First-principles data

Al5As3Sb2 [Cm], Te substituting for Sb, 1 in 6 / mBJ / calculated max. energy gap near E$_{F}$: 1.488 eV / calculated occupied-unoccupied gap: 0.000 eV
MgO$_{8}$S$_{2}$Sr [R$\bar{3}$, rhombohedral], $\mathrm{V_{O}}^{0}$ center (4-fold site), 48-atom cell / optB86b-vdW / calculated max. energy gap near E$_{F}$: 5.019 eV / calculated occupied-unoccupied gap: 5.019 eV
wadsleyite-type O$_{4}$SiZn$_{2}$, $\mathrm{Ag_{Zn}}$ center (site 2 of 3), 1 in 8 / HSE06 / calculated max. energy gap near E$_{F}$: 1.793 eV / calculated occupied-unoccupied gap: 1.793 eV / net spin magnetic moment per cell: 1 μB / maximum spin magnetic moment on a single atom: 0.508 μB [expt.: undoped O4SiZn2 (willemite, R-3): band gap = 5.4 eV]
chalcopyrite AlCuSe$_{2}$, $\mathrm{Ir_{Cu}}$ center, 1 in 10 / PBEsol0 / calculated max. energy gap near E$_{F}$: 2.193 eV / calculated occupied-unoccupied gap: 2.193 eV / net spin magnetic moment per cell: 2 μB / maximum spin magnetic moment on a single atom: 1.281 μB [expt.: undoped AlCuSe2 (chalcopyrite, I-42d): band gap = 2.7 eV (298 K)]
SrSnF6 [P312], Ta substituting for Sn, 1 in 6 / HSE06 / calculated max. energy gap near E$_{F}$: 6.881 eV / calculated occupied-unoccupied gap: 1.166 eV / net spin magnetic moment per cell: 1 μB / maximum spin magnetic moment on a single atom: 0.525 μB
CaGa$_{4}$O$_{8}$Sr [Imm2, orthorhombic], $\mathrm{Sr_{i}}^{0}$ center, 28-atom cell / HSE06 / calculated max. energy gap near E$_{F}$: 3.912 eV / calculated occupied-unoccupied gap: 3.912 eV
X1-Lu$_{2}$O$_{5}$Si, $\mathrm{Mn_{Si}}$ center, 1 in 4 / HSE06 / calculated max. energy gap near E$_{F}$: 2.848 eV / calculated occupied-unoccupied gap: 2.848 eV / net spin magnetic moment per cell: 3 μB / maximum spin magnetic moment on a single atom: 2.482 μB [expt.: undoped Lu2O5Si (C2/c): optical gap = 6.6 eV (8 K)]
1T-S$_{2}$Sn / DD-RSH-CAM / calculated max. energy gap near E$_{F}$: 2.575 eV / calculated occupied-unoccupied gap: 2.575 eV [expt.: band gap = 2.2 eV (298 K, direct)]
C$_{2}$Mg [P4$_{2}$/mnm, tetragonal], $\mathrm{Zr_{Mg}}$ center, 1 in 16 / evGW0@r2SCAN / calculated max. energy gap near E$_{F}$: 2.499 eV / calculated occupied-unoccupied gap: 1.473 eV
I$_{5}$KNa$_{4}$ [Immm, orthorhombic], $\mathrm{V_{I}}^{0}$ center (site 2 of 3), 30-atom cell / DD-RSH-CAM / calculated max. energy gap near E$_{F}$: 3.732 eV / calculated occupied-unoccupied gap: 1.465 eV / net spin magnetic moment per cell: 1 μB / maximum spin magnetic moment on a single atom: 0.031 μB
wurtzite SZn / HSE06@PBE / calculated max. energy gap near E$_{F}$: 3.487 eV / calculated occupied-unoccupied gap: 3.487 eV [expt.: band gap = 3.91 eV (2H, 2 K, gap at Gamma)]
Mg3V2O8 [Cmce], Se substituting for O (site 1 of 3), 1 in 16 / r2SCAN / calculated max. energy gap near E$_{F}$: 1.976 eV / calculated occupied-unoccupied gap: 1.976 eV [expt.: undoped Mg3V2O8 (Cmce): optical gap = 3.85 eV (fundamental absorption boundary, optical absorption)]
Na2PbMnBr6 [R3], I substituting for Br (site 1 of 2), 1 in 18 / r2SCAN / calculated max. energy gap near E$_{F}$: 2.901 eV / calculated occupied-unoccupied gap: 2.901 eV
LiO [C2/m, monoclinic], $\mathrm{Mg_{Li}}$ center, 12.5% Mg / PBEsol (remark: doubtful) / calculated max. energy gap near E$_{F}$: 2.127 eV [expt.: undoped LiO (P63/mmc): optical gap = 3.0 eV (powder, 295 K, UV/Vis diffuse reflectance)]
Cl$_{2}$PdSe$_{6}$ [P2$_{1}$/c, monoclinic], $\mathrm{Cl_{Pd}}^{0}$ center, 36-atom cell / PBEsol / calculated max. energy gap near E$_{F}$: 0.726 eV / calculated occupied-unoccupied gap: 0.000 eV
Ca$_{2}$HgI$_{4}$ [R$\bar{3}$m, rhombohedral], $\mathrm{Ca_{I}}^{0}$ center (site 1 of 2), 28-atom cell / DSH (remark: doubtful) / calculated max. energy gap near E$_{F}$: 1.599 eV / net spin magnetic moment per cell: 1 μB